- SiSSe, Bi_{Se} in a sheet, substituted fraction x = 1/12: PBE (remark: doubtful) work function 4.89 eV
- PdSe (P42/mmc): LDA (remark: doubtful) density of states within about 0.4 eV of the Fermi level 0.324 states/eV per atom
- W5Mo2C7 (Cm): r2SCAN+D3(BJ) density of states within about 0.4 eV of the Fermi level 0.160 states/eV per atom
- BiSbS₃, atomically thin sheet: LAK hole mass (harmonic mean over directions) 1.171 m_e
- orthorhombic CdHgS₂ (Pmn2₁, No. 31): HSE06@PBE theoretical band gap 1.16 eV
- tetragonal Ga₃As₂Sb (I4̄m2, No. 119), (100)-oriented surface, 6.3 Å slab: PBE surface energy 0.54 J/m2
- Ni2SiO4 (Fd-3m): LDA largest spin moment on one atom 1.531 μB; vs observed: Ni2SiO4 (Pnma): ordered moment 2.08 μB (for Ni, 2 K, neutron powder diffraction)
- trigonal NbSnSe₄ (P3̄m1, No. 164): LDA density of states within about 0.4 eV of the Fermi level 0.347 states/eV per atom
- delafossite CuYO₂ (R3̄m, No. 166), (112̄0)-oriented surface, 7.0 Å slab: PBEsol mean distance to the nearest neighbour 1.887 Å, distance between the film's outermost nuclei 5.129 Å, shortest distance between two atoms 1.791 Å
- monoclinic CoCu₄ (C2/m, No. 12), (100)-oriented surface, 3.7 Å slab: PET-OMat-S (machine-learned potential) surface energy 1.78 J/m2
- rhombohedral MgCdSn₂O₆ (R3, No. 146), In_{Sn} (site 2 of 2), with 25% indium: HSE06+D3(BJ) (remark: doubtful) theoretical widest gap near the Fermi level 2.833 eV, net spin moment of the cell 0.999 μB, largest spin moment on one atom 0.167 μB
- Cu2NF (P-4m2), O substituting for N, 1 in 8: PBE (remark: doubtful: it includes the strain energy of another functional's geometry) substitution energy -2.12 eV
- tetragonal Na₄H₃F (P4/mmm, No. 123), (110)-oriented surface, 12.0 Å slab: MACE-MPA-0 (machine-learned potential) surface energy 0.28 J/m2
- δ-AuSn (P63/mmc), (10-10) surface, 7.5 Å film: PBE surface energy 0.67 J/m2
- monoclinic GeSi₂O₆ (C2, No. 5), neutral Cuᵢ, supercell of 36 atoms: r²SCAN largest shift of a host atom 0.719 Å
- monoclinic Bi₂Sb₂Se₃STe₂ (Pm, No. 6): PBE+D3(BJ) (remark: doubtful) hole mass (harmonic mean over directions) 0.170 m_e